| Compound | Symmetry | System | Theory | Remark | Result | measured |
|---|---|---|---|---|---|---|
| Zn3SeTe2 | P3m1, trigonal | - | r2SCAN meta-GGA | - | lattice constant a 4.214 Å; lattice constant c 20.76 Å | - |
| Ni2PtFe | Pmmm, orthorhombic | - | DFT (PBEsol) | - | lattice constant a 2.605 Å; lattice constant b 3.519 Å; lattice constant c 5.235 Å; density 12.74 g/cm³; mean distance to the nearest neighbour 2.503 Å; shortest distance between two atoms 2.454 Å | - |
| cubic barium stannate | Pm-3m, cubic | vanadium-for-Sn substitution, on 1 of 8 sublattice sites | DFT (PBE) | - | lattice constant a 4.156 Å; mean distance from the doped site to its 6 nearest neighbours 1.996 Å; change in volume per atom -1.597 % | - |
| MnFePdNi | P4mm | - | DFT (PBEsol) | - | lattice constant a 2.673 Å; lattice constant c 7.026 Å; density 9.124 g/cm³; mean distance to the nearest neighbour 2.529 Å; shortest distance between two atoms 2.480 Å | - |
| ordered In0.5Ga0.5Te | - | Zn-for-Ga substitution (Zn_Ga) in a sheet, on 1 of 9 sublattice sites | DFT (PBE) | - | lattice constant a 4.273 Å; height between the outermost atoms 5.341 Å; mean distance from the doped site to its 4 nearest neighbours 2.692 Å; change in area per atom 0.785 % | - |
| InHF2 | P4/mmm, tetragonal | O-for-F substitution (O_F), x_O = 12.5% | DFT (PBE) | - | lattice constant a 4.278 Å; lattice constant c 3.723 Å; mean distance from the doped site to its 2 nearest neighbours 2.150 Å; change in volume per atom 0.851 % | - |
| TaWMoRu | F-43m | Pt substituting for Ru, 1 in 8 | DFT (PBEsol) | - | lattice constant a 6.278 Å; mean distance from the doped site to its 8 nearest neighbours 2.768 Å; change in volume per atom 0.421 % | - |
| WTaS2Se2 | P3m1, trigonal | As-for-Se substitution (As_Se) (next to 3 Ta), x_As = 12.5% | PBE+D3(BJ) | - | lattice constant a 3.272 Å; lattice constant c 12.44 Å; mean distance from the doped site to its 3 nearest neighbours 2.663 Å; change in volume per atom -0.578 % | - |
| RuTiO4 | Cmmm, orthorhombic | - | DFT (PBE) | - | lattice constant a 6.549 Å; lattice constant b 6.664 Å; lattice constant c 2.971 Å; density 5.454 g/cm³; mean distance to the nearest neighbour 1.973 Å; shortest distance between two atoms 1.956 Å | - |
| MnTe2 (manganese ditelluride) | Pa-3, cubic | - | DFT (PBE) | doubtful | lattice constant a 6.650 Å; mean distance to the nearest neighbour 2.738 Å; shortest distance between two atoms 2.738 Å | a = 6.95 Å (C2 (pyrite type), diffraction) |
| β-Si3N4 | P63/m | C substituting for N (site 1 of 2), 1 in 16 | DFT-LDA | - | lattice constant a 7.646 Å; lattice constant c 2.879 Å; mean distance from the doped site to its 3 nearest neighbours 1.801 Å; change in volume per atom 1.358 % | - |
| zinc-blende Si0.5Ge0.5 | F-43m, cubic | N-for-Ge substitution (N_Ge), on 1 of 16 sublattice sites | DFT (PBE) | - | lattice constant a 5.521 Å; mean distance from the doped site to its 4 nearest neighbours 2.026 Å; change in volume per atom -4.051 % | - |
| ordered Ge0.5Sn0.5O2 | Pmn2_1, orthorhombic | - | DFT (PBEsol) | - | lattice constant a 3.066 Å; lattice constant b 9.231 Å; lattice constant c 4.576 Å | - |
| ReNCl4 (rhenium nitride tetrachloride) | I4, tetragonal | O-for-N substitution (O_N), on 1 of 4 sublattice sites | r2SCAN+rVV10 | - | lattice constant a 8.235 Å; lattice constant c 3.987 Å; mean distance from the doped site to its nearest neighbour 1.707 Å; change in volume per atom 0.499 % | - |
| Nb2CN | Amm2 | - | r2SCAN meta-GGA | - | lattice constant a 5.722 Å; lattice constant b 3.006 Å; lattice constant c 15.60 Å; density 7.866 g/cm³; mean distance to the nearest neighbour 2.231 Å; mean distance from C to its 6 nearest neighbours 2.244 Å | - |
| Ge5Si | Imm2, orthorhombic | - | DFT (PBEsol) | - | lattice constant a 3.992 Å; lattice constant b 11.96 Å; lattice constant c 5.636 Å; density 4.827 g/cm³; mean distance to the nearest neighbour 2.424 Å; shortest distance between two atoms other than H 2.406 Å | - |
| Sn4P3 (tetratin triphosphide) | R-3m, rhombohedral | As-for-P substitution (As_P) (site 1 of 2), on 1 of 12 sublattice sites | DFT (PBEsol) | - | lattice constant a 3.963 Å; lattice constant c 35.16 Å; mean distance from the doped site to its 6 nearest neighbours 2.817 Å; change in volume per atom 0.745 % | - |
| WTaSSe3 | P3m1, trigonal | Nb-for-W substitution (Nb_W), x_Nb = 25% | PBE+D3(BJ) | - | lattice constant a 3.342 Å; lattice constant c 12.48 Å; mean distance from the doped site to its 6 nearest neighbours 2.526 Å; change in volume per atom 0.823 % | - |
| Al4Ni3Pt | R3, rhombohedral | Ga-for-Al substitution (Ga_Al) (next to 6 Al, 6 Ni and 1 Pt), x_Ga = 12.5% | DFT (PBEsol) | - | lattice constant a 6.585 Å; lattice constant c 8.109 Å; mean distance from the doped site to its 13 nearest neighbours 2.689 Å; change in volume per atom 0.109 % | - |
| Ni2ScSi2 | I4/mmm, tetragonal | - | DFT (PBE) | - | lattice constant a 3.818 Å; lattice constant c 9.603 Å; density 5.185 g/cm³; mean distance to the nearest neighbour 2.409 Å; shortest distance between two atoms 2.276 Å | a = 3.806, c = 9.579 Å (tetragonal) |
| In2AlSb3 | P3m1 | - | DFT (PBEsol) | - | lattice constant a 4.510 Å; lattice constant c 22.32 Å | - |
| ZrTi2 | P-6m2 | Ta substituting for Zr, 1 in 12 | r2SCAN meta-GGA | - | lattice constant a 4.731 Å; lattice constant c 2.913 Å; mean distance from the doped site to its 11 nearest neighbours 2.926 Å; change in volume per atom -0.675 % | - |
| GaInPAs | Pmn2_1, orthorhombic | - | DFT (PBEsol) | - | lattice constant a 4.045 Å; lattice constant b 7.104 Å; lattice constant c 6.640 Å; density 5.055 g/cm³; mean distance to the nearest neighbour 2.447 Å; mean distance from Ga to its 4 nearest neighbours 2.420 Å | - |
| β-yttrium disilicate | - | - | DFT (PBEsol) | - | lattice constant a 6.854 Å; lattice constant b 8.966 Å; lattice constant c 4.740 Å | a = 6.9, b = 8.98, c = 4.72 Å (on the paper's own axes) |
| TiNiSi2 | Pmn21 | - | DFT (PBE) | - | lattice constant a 3.808 Å; lattice constant b 5.523 Å; lattice constant c 4.986 Å; density 5.154 g/cm³; mean distance to the nearest neighbour 2.423 Å; shortest distance between two atoms 2.368 Å | - |
| SnFe3 | Fm-3m, cubic | In-for-Sn substitution (In_Sn), on 1 of 8 sublattice sites | DFT (PBEsol) | - | lattice constant a 5.919 Å; mean distance from the doped site to its 8 nearest neighbours 2.574 Å; change in volume per atom 0.212 % | - |
| Pb3Hf3N8 | Imm2 | - | DFT (PBE) | - | lattice constant a 6.583 Å; lattice constant b 6.585 Å; lattice constant c 9.531 Å | - |
| PtHfSi | F-43m, cubic | Co-for-Pt substitution (Co_Pt), x_Co = 25% | DFT (PBE) | - | lattice constant a 6.033 Å; mean distance from the doped site to its 8 nearest neighbours 2.520 Å; change in volume per atom -3.493 % | - |
| ordered Sc0.625Al0.375N | Cmm2, orthorhombic | - | DFT (PBEsol) | - | lattice constant a 6.111 Å; lattice constant b 8.732 Å; lattice constant c 6.107 Å; density 4.257 g/cm³; mean distance to the nearest neighbour 2.114 Å; mean distance from Al to its 6 nearest neighbours 2.118 Å | - |
| ordered Ga0.5Al0.5N | Cm, monoclinic | As-for-N substitution (As_N) (site 4 of 6), on 1 of 18 sublattice sites | DFT (PBE) | - | lattice constant a 11.84 Å; lattice constant b 3.224 Å; lattice constant c 7.632 Å; mean distance from the doped site to its 4 nearest neighbours 2.272 Å; change in volume per atom 4.765 % | - |
| ordered Ge0.75Si0.25 | P6_3mc, hexagonal | - | DFT (PBEsol) | - | lattice constant a 3.956 Å; lattice constant c 12.96 Å | - |
| InGaN2 | Cm | - | DFT (PBEsol) | - | lattice constant a 5.822 Å; lattice constant b 10.07 Å; lattice constant c 5.429 Å; density 6.651 g/cm³; mean distance to the nearest neighbour 1.996 Å; β of the conventional cell 90.00 ° | - |